Calculated properties

At the Boltzmann equation in r2SCAN+rVV10 level, monoclinic Bi2CuSe3Cl (P2_1/m, monoclinic) shows a relative coherence contribution to the lattice thermal conductivity at 300 K (BTE, r2SCAN) of 22.32 %, a max/min LTC anisotropy at 300 K (DFT-r2SCAN + BTE) of 2.66, a minimum over directions of the lattice thermal conductivity κl at 300 K from r2SCAN Boltzmann transport of 0.45 W/m·K, a r2SCAN BTE mode-averaged phonon linewidth normalized by frequency at 300 K of 6.69 % and an average lattice thermal conductivity at 300 K from the Boltzmann transport equation with r2SCAN of 0.74 W/m·K.
At the Boltzmann equation in r2SCAN level, rhombohedral Mg2ScSbO6 (R3, rhombohedral) shows a relative coherence contribution to the lattice thermal conductivity at 300 K (BTE, r2SCAN) of 2.46 %, a max/min LTC anisotropy at 300 K (DFT-r2SCAN + BTE) of 1.03, a smallest principal value of the lattice thermal conductivity tensor at 300 K calculated with the r²SCAN functional of 11.76 W/m·K, a r2SCAN BTE mode-averaged phonon linewidth normalized by frequency at 300 K of 1.12 % and an average lattice thermal conductivity at 300 K from the Boltzmann transport equation with r2SCAN of 11.99 W/m·K.
According to Boltzmann equation in r2SCAN+rVV10, Sr2PCl (R-3m) has a relative coherence contribution to the lattice thermal conductivity at 300 K (BTE, r2SCAN) of 2.83 %, a κL,max/κL,min (r2SCAN+vdW, 300 K) of 2.11, a smallest principal value of the lattice thermal conductivity tensor at 300 K from r²SCAN with van der Waals interactions of 1.57 W/m·K, a mean fractional phonon linewidth ⟨Γ/ω⟩ at T = 300 K from vdW-corrected r²SCAN of 2.4 % and an average lattice thermal conductivity at 300 K from the Boltzmann transport equation with r2SCAN of 2.74 W/m·K.
According to Boltzmann equation in r2SCAN+rVV10, orthorhombic InS has a relative coherence contribution to the lattice thermal conductivity at 300 K (BTE, r2SCAN) of 1.68 %, a max/min LTC anisotropy at 300 K (DFT-r2SCAN + BTE) of 2.36, a minimum over directions of the lattice thermal conductivity κl at 300 K from r2SCAN Boltzmann transport of 3.58 W/m·K, a r2SCAN BTE mode-averaged phonon linewidth normalized by frequency at 300 K of 1.90 % and a mean phonon thermal conductivity κph at 300 K calculated using r2SCAN with van der Waals corrections of 5.95 W/m·K.
At the Boltzmann equation in r2SCAN level, α-B (R-3m, rhombohedral) shows a relative coherence contribution to the lattice thermal conductivity at 300 K (BTE, r2SCAN) of 0.33 %, a max/min LTC anisotropy at 300 K (DFT-r2SCAN + BTE) of 1.94, a minimum over directions of the lattice thermal conductivity κl at 300 K from r2SCAN Boltzmann transport of 88.76 W/m·K, a r2SCAN BTE mode-averaged phonon linewidth normalized by frequency at 300 K of 0.22 % and a Tr(κL)/3 (r2SCAN, T = 300 K) of 116.51 W/m·K. Experimentally, B (phase not stated) has a thermal conductivity of 28.6 W/(m K) (polycrystal, 293 K).
At the Boltzmann equation in r2SCAN+rVV10 level, CdZnSn2Sb4 (I-4) shows a relative coherence contribution to the lattice thermal conductivity at 300 K (BTE, r2SCAN) of 1.11 % and a r2SCAN BTE mode-averaged phonon linewidth normalized by frequency at 300 K of 1.18 %.
At the Boltzmann equation in r2SCAN level, rhombohedral Ca4SiO6 (R-3c, rhombohedral) shows a relative coherence contribution to the lattice thermal conductivity at 300 K (BTE, r2SCAN) of 11.98 %, a max/min LTC anisotropy at 300 K (DFT-r2SCAN + BTE) of 1.36, a minimum over directions of the lattice thermal conductivity κl at 300 K from r2SCAN Boltzmann transport of 5.53 W/m·K, a r2SCAN BTE mode-averaged phonon linewidth normalized by frequency at 300 K of 1.88 % and a Tr(κL)/3 (r2SCAN, T = 300 K) of 6.19 W/m·K.
According to Boltzmann equation in r2SCAN, tetragonal BaSe3 (P-42_1m, tetragonal) has a relative coherence contribution to the lattice thermal conductivity at 300 K (BTE, r2SCAN) of 9.12 %, a lattice thermal conductivity anisotropy κ_max/κ_min at 300 K (r2SCAN) of 1.11, a smallest principal value of the lattice thermal conductivity tensor at 300 K calculated with the r²SCAN functional of 0.96 W/m·K, a mean phonon Γ/ω (r2SCAN, 300 K) of 3.6 % and an average lattice thermal conductivity at 300 K from the Boltzmann transport equation with r2SCAN of 1.02 W/m·K. When BaSe3 (P-421m) is measured, the thermal conductivity is 1.07 W/(m K) (polycrystal, 295 K, total thermal conductivity of a semiconductor).
According to Boltzmann equation in r2SCAN, orthorhombic HoGaO3 (Pnma, orthorhombic) has a relative coherence contribution to the lattice thermal conductivity at 300 K (BTE, r2SCAN) of 7.24 %, a max/min LTC anisotropy at 300 K (DFT-r2SCAN + BTE) of 1.08, a minimum over directions of the lattice thermal conductivity κl at 300 K from r2SCAN Boltzmann transport of 6.68 W/m·K, a r2SCAN BTE mode-averaged phonon linewidth normalized by frequency at 300 K of 2.20 % and a Tr(κL)/3 (r2SCAN, T = 300 K) of 6.98 W/m·K.
At the Boltzmann equation in r2SCAN level, orthorhombic SrCaSi (Pnma, orthorhombic) shows a relative coherence contribution to the lattice thermal conductivity at 300 K (BTE, r2SCAN) of 6.00 %, a lattice thermal conductivity anisotropy κ_max/κ_min at 300 K (r2SCAN) of 1.1, a smallest principal value of the lattice thermal conductivity tensor at 300 K calculated with the r²SCAN functional of 2.35 W/m·K, a mean phonon Γ/ω (r2SCAN, 300 K) of 1.7 % and an average lattice thermal conductivity at 300 K from the Boltzmann transport equation with r2SCAN of 2.48 W/m·K.
According to Boltzmann equation in r2SCAN, Sc2IrO6 (P42/mnm) has a relative coherence contribution to the lattice thermal conductivity at 300 K (BTE, r2SCAN) of 2.52 % and a r2SCAN BTE mode-averaged phonon linewidth normalized by frequency at 300 K of 1.64 %.
According to Boltzmann equation in r2SCAN, tetragonal CaWO4 has a relative coherence contribution to the lattice thermal conductivity at 300 K (BTE, r2SCAN) of 12.76 %, a max/min LTC anisotropy at 300 K (DFT-r2SCAN + BTE) of 1.11, a minimum over directions of the lattice thermal conductivity κl at 300 K from r2SCAN Boltzmann transport of 2.64 W/m·K, a r2SCAN BTE mode-averaged phonon linewidth normalized by frequency at 300 K of 2.75 % and a Tr(κL)/3 (r2SCAN, T = 300 K) of 2.83 W/m·K. As measured, it has a thermal conductivity of 4.6 W/(m K) (single crystal).